DFT results

Calculations on CdGeCO (R3m) with PBE yield a DOS within ~0.2 eV of EF of 0.452 states/eV per atom and an average electron speed at the Fermi level of 3.120 10⁵ m/s. With SCAN, we obtain for AuMn (Pm-3m) (remark: not the ground state) a magnetic moment of 2.13 μB/atom. With PBE, we obtain for GeC (Pm) (-1% uniaxial strain along [100]) a cell volume per atom of 12.6 Å³/atom. With GLLB-SC, we obtain for Zn3S2Se (I-4m2) (-1.5% biaxial strain in the (001) plane) an electron effective mass m* of 0.17 m₀. Calculations on MoVTi2Se8 (P2/m) (on the lattice of MoVSn2Se8) with rev-vdW-DF2 yield a DOS within ~0.4 eV of EF of 0.682 states/eV per atom, an electron spin polarization in an energy window around EF of 43.17 % and a largest local magnetic moment (spin contribution) of 1.410 μ_B. Calculations on NbTa2O6 (P-3m1) (-2.4% biaxial strain in the (0001) plane) with PBE yield a DOS within ~0.2 eV of EF of 1.024 states/eV per atom and an average in-plane stress (tensile positive) of -5.019 GPa. Calculations on ilmenite-type MgGeO3 (R-3) with GLLB-SC yield a calculated lowest direct band-gap energy E_dir of 6.794 eV. In experiments on MgGeO3 (Pbca), the optical gap is 5.68 eV (polycrystal, 295 K, diffuse reflectance). Calculations on PdNi7Ge4Si4 (Pm) (-0.8% uniaxial strain along [001]) with r²SCAN yield a lattice parameter along the a axis of 5.308 Å, a length of lattice vector b of 6.818 Å, a c-axis lattice parameter of 5.726 Å, a ρ_calc of 7.375 g/cm³, a mean nearest-neighbour (NN) spacing of 2.302 Å and a d_min(Si–first shell) of 2.243 Å. With MACE-MPA-0 (machine-learned potential), we obtain for In7P5As2 (R3m) (-2.4% uniaxial strain along [0001]) a cell volume per atom of 27.2 Å³/atom. With r²SCAN, we obtain for WC-type MoN (+1.6% biaxial strain in the (0001) plane) (remark: without LO-TO splitting) a top zone-centre optical mode of 490 cm⁻¹. With optB88-vdW, we obtain for ZrTi6PtSi8 (Pm) (+0.75% uniaxial strain along [001]) a DOS within ~0.4 eV of EF of 0.523 states/eV per atom. Calculations on TaVSe5 (Pm) (at 9 GPa) with LDA yield a DOS within ~0.2 eV of EF of 0.652 states/eV per atom. Calculations on demicheleite-(Cl) (BiSCl) (Pnma) (+1.5% uniaxial strain along [001]) with PBE+D3(BJ) yield a lattice parameter along the a axis of 7.718 Å, a length of lattice vector b of 3.978 Å, a c-axis lattice parameter of 9.927 Å, a ρ_calc of 6.026 g/cm³, a mean nearest-neighbour (NN) spacing of 2.731 Å and a d_min(S–first shell) of 2.636 Å. Experimentally, BiSCl (Pnma) has a = 7.751, b = 3.995, c = 9.992 Å (diffraction, on the paper's own axes). Experimentally, unstrained BiSCl (Pnma) has a density of 6.04 g/cm³ (298 K, X-ray). Calculations on Zn2SeTe (P3m1) (+3% uniaxial strain along [0001]) with Stillinger-Weber (force field) yield a cell volume per atom of 26.0 Å³/atom. Calculations on alpha-Al2O3 (at 2 GPa) with rigid-ion Morse (force field) yield a cell volume per atom of 8.3 Å³/atom. Experimentally, Al2O3 (R-3c) at ambient pressure has a volume of 8.53 Å³/atom (diffraction). With PBEsol, we obtain for SnSi3 (Fmm2) (+3.6% shear strain between [100] and [001]) a mean nearest-neighbour (NN) spacing of 2.411 Å, a d_min(Sn–first shell) of 2.536 Å and a longest center-to-vertex distance in the Sn coordination polyhedron of 2.620 Å.